First-principles data

Compound, Space group, Method, V/N [Å^3/atom], measured
tetragonal ordered In0.25Sc0.5Ga0.25N, "I-4m2, tetragonal", PBE, 11.6, -
MnP-type palladium monosilicide, -, PBEsol, 14.5, volume 14.51 Å³/atom (diffraction)
trigonal PdNi, "P-3m1, trigonal", MEAM (force field), 13.1, -
tetragonal W2Nb, "I4/mmm, tetragonal", PBE, 16.7, -
NaAgIn2S4, C2, PBEsol, 25.1, -
trigonal Al6P2NAs3, "P31m, trigonal", MACE-MPA-0 (machine-learned potential), 19.7, -
orthorhombic ordered PbGe0.5Si0.5, "Pmm2, orthorhombic", LDA, 29.3, -
tetragonal BiThSe, "P4/nmm, tetragonal", MACE-MPA-0 (machine-learned potential), 28.5, -
monoclinic bismuth oxytelluride, "C2/m, monoclinic", r2SCAN+D4, 20.1, -
orthorhombic BiSnInNi6Sb, "Pmm2, orthorhombic", SevenNet-l3i5 (machine-learned potential), 16.2, -
NiO, P42/mmc, PBEsol, 9.6, NiO (Fm-3m): volume 9.08 Å³/atom (diffraction)
monoclinic ordered YSc0.5Al0.5N2, "P2/m, monoclinic", PET-OMat-S+D3(BJ) (machine-learned potential), 12.1, -
cubic CoAl3, "Pm-3m, cubic", LDA, 13.0, -
W2MoS5Se, Cm, PET-MAD-S 1.6+D3(BJ) (machine-learned potential), 18.3, -
cubic AlTb3, "Pm-3m, cubic", CHGNet 0.3.0 (machine-learned potential), 27.4, -
trigonal ordered Mg0.5Cd0.5S0.5Se0.5, "P3m1, trigonal", PET-MAD-S 1.6 (machine-learned potential), 25.7, -